Simulation summary

Compound; Space group; System; experimental value; Theory; Remark; Result
trigonal ScIn₃S₆; P3̄1c, trigonal; -; -; a learned potential, quasi-harmonic to first order, on a structure that the potential relaxed and DFT didn't; -; "mean linear thermal expansion at 300 K by a learned potential 10.8 10⁻⁶/K; mean linear thermal expansion from 300 to 1000 K by a learned potential 11.5 10⁻⁶/K; mean Grüneisen parameter at 300 K by a learned potential 0.33; thermal pressure coefficient at 300 K by a learned potential 0.40 MPa/K; thermal expansion along a at 300 K by a learned potential 15.3 10⁻⁶/K; thermal expansion along b at 300 K by a learned potential 15.3 10⁻⁶/K"
rhombohedral LiScTi₂O₆; R3, rhombohedral; -; -; r2SCAN, an upper bound; -; "depth of the polar well 16.6 meV per atom; barrier to reversing the polarisation 73.2 meV per atom"
tetragonal KMgSb; P4/nmm, tetragonal; -; -; derived from AMSET without the carriers' screening of phonons (r2SCAN's bands fitted to HSE06's, with spin-orbit coupling), and from the phonons' Boltzmann equation (r2SCAN+rVV10); -; peak figure of merit with holes at 900 K for the lattice scaled from 300 K 0.36
PbBiMnO4; P21/c; -; -; r2SCAN+U; -; lead of parallel spins over the best other order -32 meV per magnetic atom
orthorhombic CuTcO₄; Cmcm, orthorhombic; temperature: 600, bands: hse06, carriers: holes, doping: 19; -; AMSET without the carriers' screening of phonons (r2SCAN's bands fitted to HSE06's, with spin-orbit coupling); -; "mobility of holes at 600 K by AMSET 3 cm²/(V s); mobility of holes at 600 K by AMSET along the second-best axis 3 cm²/(V s); share of polar phonons in the pure crystal's scattering of holes at 600 K 96 %; rate at which polar phonons scatter holes in the pure crystal at 600 K 213.2 per ps; mobility with 10¹⁹ holes per cm³ at 600 K by AMSET 3 cm²/(V s); conductivity with 10¹⁹ holes per cm³ at 600 K by AMSET 4 S/cm"
orthorhombic FeCo₃Ni₂; Cmmm, orthorhombic; -; -; DFT-r2SCAN; -; "shear modulus 86 GPa; Young's modulus 226 GPa"
rhombohedral LaBi₂Te₄I; R3m, rhombohedral; -; -; HSE06 with spin-orbit coupling; -; "Rashba coefficient of the conduction edge in HSE06 3.55 eV Å; overall share of the conduction edge's spins on one axis in HSE06 50 %; excess of the least direct gap over the band gap with spin-orbit coupling in HSE06 0.00 eV; overall share of the valence edge's spins on one axis in HSE06 50 %; valley splitting of the valence edge in HSE06 0.000 meV"
tetragonal lithium aluminum selenide; P4̄m2, tetragonal; temperature: 300; -; Boltzmann equation in r2SCAN+rVV10; -; "mean lattice thermal conductivity at 300 K by the Boltzmann equation in r2SCAN 21.79 W/(m K); lattice thermal conductivity in r2SCAN with dispersion forces at 300 K in the worst direction 9.30 W/(m K); ratio of the best direction's lattice thermal conductivity to the worst's at 300 K by the Boltzmann equation in r2SCAN 3.00; mean width of the phonons, as a share of their frequency, at 300 K by the Boltzmann equation in r2SCAN 0.70 %; share of the lattice thermal conductivity that is tunnelling between modes at 300 K by the Boltzmann equation in r2SCAN 0.00 %"
cubic NiAlGe; F4̄3m, cubic; (100)-oriented surface, no spin; -; DFT-r2SCAN; -; surface energy 1.84 J/m²
trigonal Nb₆V₃O₁₁; P3̄m1, trigonal; -; -; r2SCAN+U; -; calculated band gap 0.00 eV
L10 PtHg; -; (100)-oriented surface; -; DFT-r2SCAN; -; work function 4.40 eV
tetragonal MgMnGe; P4/nmm, tetragonal; -; ordered moment = 3.3 μB (powder, for Mn, 2 K, neutron diffraction); DFT-r2SCAN; -; "largest atomic moment 3.58 μB; magnetisation 0.00 T; size of the spin polarisation at Fermi level 0.00 %; lead of parallel spins over the best other order -150 meV per magnetic atom"
monoclinic Al₂Si₂O₇; C2/m, monoclinic; -; Al2Si2O7 (phase not stated): formation enthalpy = -767.5 kcal/mol (298 K); DFT-HSE06; -; formation energy -2.94 eV per atom
hexagonal Ti₂NbO₃; P6̄2m, hexagonal; -; -; r2SCAN+U; -; volume 11.0 Å³ per atom
Na2WMoO6; Fm-3m; -; -; DFT-r2SCAN; the magnetic order is undecided; net magnetic moment 0.04 μB per atom
cubic NiBi₂; Fm3̄m, cubic; -; -; optB88-vdW; -; "density 10.65 g/cm³; energy above competing phases 69 meV/atom; states at Fermi level 0.44 per eV per atom"